{"compound": "chalcopyrite CuAlS2", "space_group": "I-42d, tetragonal", "system": "Zn at the Cu position (Zn(Cu)), 1/8 substitution", "method": "PBE", "lattice parameter a [Å]": 5.372, "lattice parameter c [Å]": 10.56, "⟨d_NN⟩ (dopant site, 4-fold coordination) [Å]": 2.385, "ΔV_atom/V_atom [%]": 1.522}
{"compound": "CuAu-ordered GaAlN2", "method": "PBE", "lattice parameter a [Å]": 3.168, "lattice parameter c [Å]": 4.463, "crystallographic density D_x [g cm⁻³]": 4.625, "average nearest-neighbor distance [Å]": 1.923, "average distance from N to its 4 nearest neighbors [Å]": 1.938}
{"compound": "HfZr2N3", "space_group": "Immm", "method": "PBE", "lattice parameter a [Å]": 3.236, "unit cell dimension b [Å]": 4.574, "lattice parameter c [Å]": 9.722, "crystallographic density D_x [g cm⁻³]": 9.302, "average nearest-neighbor distance [Å]": 2.270, "minimum atomic pair distance r_min [Å]": 2.253}
{"compound": "Zr2TaNbN4", "space_group": "Pmm2", "system": "Pb substituting for Nb, 1 in 4", "method": "r2SCAN", "lattice parameter a [Å]": 3.114, "unit cell dimension b [Å]": 5.570, "lattice parameter c [Å]": 5.372, "⟨d_NN⟩ (dopant site, 6-fold coordination) [Å]": 2.440, "ΔV_atom/V_atom [%]": 3.078}
{"compound": "NbWS2Se2", "space_group": "P-6m2, hexagonal", "method": "r²SCAN+D3(BJ)", "lattice parameter a [Å]": 3.315, "lattice parameter c [Å]": 12.54}
{"compound": "InGaPAs", "space_group": "Cm, monoclinic", "system": "Te at the As position (Te(As)) (next to 3 Ga and 1 In), 12.5% Te-doped", "method": "PBE", "lattice parameter a [Å]": 13.82, "unit cell dimension b [Å]": 4.174, "lattice parameter c [Å]": 7.219, "⟨d_NN⟩ (dopant site, 4-fold coordination) [Å]": 2.782, "ΔV_atom/V_atom [%]": 2.668}
{"compound": "GaBAsSb", "space_group": "R3m", "method": "PBEsol", "lattice parameter a [Å]": 3.843, "lattice parameter c [Å]": 19.10}
{"compound": "Ni4AgZn5", "space_group": "P4/mmm, tetragonal", "method": "PBE", "lattice parameter a [Å]": 2.747, "lattice parameter c [Å]": 17.13}
{"compound": "Hf2ZrS3Se3", "system": "atomically thin sheet", "method": "PBEsol", "lattice parameter a [Å]": 3.664, "unit cell dimension b [Å]": 19.01, "geometric thickness (center to center of the outermost atoms) [Å]": 3.196}
{"compound": "LiNbO2", "space_group": "P63/mmc", "method": "r2SCAN", "lattice parameter a [Å]": 2.903, "lattice parameter c [Å]": 10.43, "crystallographic density D_x [g cm⁻³]": 5.748, "average nearest-neighbor distance [Å]": 2.118, "minimum atomic pair distance r_min [Å]": 2.112, "expt.": "a = 2.9, c = 10.46 Å (experimental value quoted from earlier work)"}
{"compound": "FeAs2", "space_group": "Pnnm, orthorhombic", "system": "P at the As position (P(As)), 12.5% P-doped", "method": "PBE", "lattice parameter a [Å]": 5.272, "unit cell dimension b [Å]": 5.960, "lattice parameter c [Å]": 2.873, "⟨d_NN⟩ (dopant site, 4-fold coordination) [Å]": 2.337, "ΔV_atom/V_atom [%]": -2.113}
{"compound": "CsRbAg4I6", "space_group": "Amm2, orthorhombic", "system": "Te at the I position (Te(I)) (site 4 of 4), 8.33% Te-doped", "method": "PBEsol", "lattice parameter a [Å]": 5.844, "unit cell dimension b [Å]": 10.92, "lattice parameter c [Å]": 14.13, "⟨d_NN⟩ (dopant site, 2-fold coordination) [Å]": 2.658, "ΔV_atom/V_atom [%]": -0.810}